{"formula": "tellurium-I", "case": "based on the r²SCAN-rVV10 crystal structure", "xc": "QSGW", "theoretical band gap [eV]": 0.61, "measured": "band gap = 0.34 eV (300 K)"}
{"formula": "tantalum(V) chloride (TaCl₅)", "sg": "C2/m", "xc": "r2SCANh", "theoretical least direct gap [eV]": 3.89}
{"formula": "VCl3", "sg": "R-3", "xc": "LAK", "volume [Å³/atom]": 23.3, "measured": "volume = 22.62 Å³/atom (diffraction)"}
{"formula": "Rh2FeSn", "sg": "I4/mmm", "xc": "HSE06+D3", "energy of formation [eV/atom]": -0.71}
{"formula": "ScSI", "sg": "Pmmn", "xc": "rev-vdW-DF2", "volume [Å³/atom]": 29.2}
{"formula": "zinc-blende InAs", "sg": "F-43m", "xc": "HSE06+D3", "elastic constant C33 [GPa]": 91.1, "elastic constant C44 [GPa]": 42.3, "elastic constant C66 [GPa]": 42.3, "measured": "C44 = 39.5 GPa (293 K)"}
{"formula": "perrhenic anhydride (Re₂O₇)", "sg": "P2₁2₁2₁", "xc": "r2SCANh", "lattice constant a [Å]": 5.464, "lattice constant b [Å]": 12.574, "lattice constant c [Å]": 15.379, "measured": "a = 5.448, b = 12.508, c = 15.196 Å (diffraction, on the paper's own axes)"}
{"formula": "B2 AlIr", "sg": "Pm3̄m", "xc": "DFT-PBEsol", "energy of formation [eV/atom]": -0.93, "measured": "formation enthalpy = -185 kJ/mol (give or take 0.018, by direct synthesis calorimetry)"}
{"formula": "Ag5SbS4", "sg": "Cmc21", "xc": "r2SCAN0", "lattice constant a [Å]": 7.796, "lattice constant b [Å]": 12.470, "lattice constant c [Å]": 8.806, "measured": "a = 7.873, b = 12.467, c = 8.583 Å (diffraction, on the paper's own axes)"}
{"formula": "gallium(III) antimonide (GaSb)", "xc": "DFT-r2SCAN", "energy of formation [eV/atom]": -0.23, "measured": "formation enthalpy = -0.228 eV/atom (zincblende, 298 K)"}
{"formula": "rock-salt sodium bromide", "sg": "Fm3̄m", "xc": "DFT-HSE06", "theoretical band gap [eV]": 5.34, "measured": "band gap = 7.7 eV (single crystal)"}
{"formula": "Bi₃O₄Cl", "sg": "C2/c", "xc": "DFT-PBEsol", "volume [Å³/atom]": 18.4, "measured": "volume = 18.66 Å³/atom (293 K, diffraction)"}
{"formula": "AlB2-type titanium diboride", "xc": "SCAN", "bulk modulus [GPa]": 264, "measured": "bulk modulus = 237 GPa"}
{"formula": "strontium dinitrate (Sr(NO₃)₂)", "sg": "Pa3̄", "xc": "r2SCAN+D3", "energy of formation [eV/atom]": -1.21, "measured": "formation enthalpy = -978 kJ/mol (298 K)"}
{"formula": "orthorhombic osmium diboride", "xc": "DFT-r2SCAN", "energy of formation [eV/atom]": -0.23}
{"formula": "In₃Ru", "sg": "P4₂/mnm", "xc": "PBE+D3", "energy of formation [eV/atom]": -0.12}